DFT results

hexagonal LaCrGe₃ in #194, (112̄0) biaxial strain, ε = -1.5% by r2SCAN => density of electronic states g(E) within roughly 0.2 eV on either side of the Fermi level 0.394 states/eV per atom, spin polarization ratio near the Fermi energy 11.04 %, largest atomic spin magnetic moment 2.210 μ_B [measured: unstrained LaCrGe3 (hexagonal perovskite, P63/mmc): ordered moment = 1.4 μB (for Cr, 5 K, neutron powder diffraction)]
Heusler MnRh2Ge in Fm-3m by LAK => density of electronic states g(E) within roughly 0.2 eV on either side of the Fermi level 0.261 states/eV per atom, avg. Fermi velocity vF 6.455 10⁵ m/s, spin polarization ratio near the Fermi energy 85.72 %, largest atomic spin magnetic moment 3.929 μ_B
delta-TiH₂ by PBEsol (remark: doubtful: the average over energy may be far from the value at the Fermi level itself, and can even change the other way) => density of electronic states g(E) within roughly 0.2 eV on either side of the Fermi level 0.562 states/eV per atom
hexagonal AuNiIn in #194 by PBEsol => density of electronic states g(E) within roughly 0.2 eV on either side of the Fermi level 0.442 states/eV per atom